Crystal, Space group, Case, Functional, Remark, Result, measured
wurtzite aluminium nitride, "P63mc, #186", +1% uniaxial strain along [0001], HSE06+BSE, -, refractive index at λ = 589 nm from the Bethe–Salpeter equation 2.212, unstrained AlN (P63mc): refractive index 2.15 (at 413.3 nm)
AlLa3O, "P4/mmm, #123", -, HSE06, -, formation energy from the elements -1.26 eV per atom, -
TeY2Zn2, "P-6m2, #187", -, HSE06, -, theoretical energy band gap 0.00 eV, -
Ag2Br6Te, "R-3, #148", -, rVV10, -, G_H 8.14 GPa; VRH Young's modulus 21.70 GPa; C11 37.41 GPa; C12 19.18 GPa; C13 14.81 GPa, -
Cs6AgAuO2, P-6m2, -, DD-r²SCANH, -, theoretical energy band gap 3.06 eV, -
F6He2SrTi, "Fm-3m, #225", on the lattice of CaHe2TiF6, r²SCAN0, -, theoretical direct band gap 8.701 eV, -
Al2GaP3, "Imm2, #44", +1% uniaxial strain along [100], PET-OMat-S+D3(BJ) (machine-learned potential), -, mean atomic volume 20.3 A^3/atom, -
Ba3Sn16Sr5, "Pm, #6", -, PBEsol, -, formation energy from the elements -0.56 eV per atom, -
TiPtAl, P63/mmc, +1.2% uniaxial strain along [11-20], PBEsol, -, lowest q = 0 optical phonon frequency ν_opt (minus sign if imaginary) 77.55 cm-1, -
CCaCsFO3, "P-6m2, #187", -, PBEsol, without LO-TO splitting, highest optical phonon frequency at Γ 1461 cm-1, -
AuCu, "P213, #198", -, PBEsol, -, mean atomic volume 14.6 A^3/atom, AuCu (P4/mmm): volume 14.39 Å³/atom (diffraction)
CdIn4P4Se, "R3m, #160", on the lattice of CdGa4P4Se, PBEsol, -, lowest q = 0 optical phonon frequency ν_opt (minus sign if imaginary) -29.76 cm-1, -